Computed values

With GGA-PBEsol, we obtain for fluorite-type LuH2 in Fm-3m, No. 225 (+0.75% (110) biaxial strain) (remark: without LO-TO splitting) a highest Γ-point phonon frequency of 1191 cm⁻¹. Measurements on unstrained LuH2 (Fm-3m) find a highest zone-centre phonon of 1200 cm⁻¹ (powder, Raman spectroscopy).

Calculations on tetragonal TiRuO4 in P-421m, No. 113 (+1% [001] uniaxial strain) with GGA-PBE (remark: without LO-TO splitting) yield a highest Γ-point phonon frequency of 703 cm⁻¹.

Calculations on tetragonal ordered ZnS0.5Se0.5 in P-4m2, No. 115 (+1.5% (001) biaxial strain) with GGA-PBE (remark: without LO-TO splitting) yield a highest Γ-point phonon frequency of 263 cm⁻¹.

With GGA-PBE, we obtain for tetragonal ordered NbZr0.5Ti0.5O4 in P-42m, No. 111 (remark: without LO-TO splitting) a highest Γ-point phonon frequency of 693 cm⁻¹.

Calculations on 2H-Au (+1.6% (11-20) biaxial strain) with PET-OMat-S (machine-learned potential) (remark: without LO-TO splitting) yield a highest Γ-point phonon frequency of 127 cm⁻¹.

Calculations on rhombohedral B6N5As in R32, No. 155 with GFN1-xTB (tight binding) (remark: without LO-TO splitting) yield a highest Γ-point phonon frequency of 1385 cm⁻¹.

With r²SCAN, we obtain for trigonal LiCuIBr in P3m1, No. 156 (remark: without LO-TO splitting) a highest Γ-point phonon frequency of 290 cm⁻¹.

With PET-OMat-S (machine-learned potential), we obtain for cubic Ta3TiSi4 in Pm-3m, No. 221 (remark: without LO-TO splitting) a highest Γ-point phonon frequency of 373 cm⁻¹.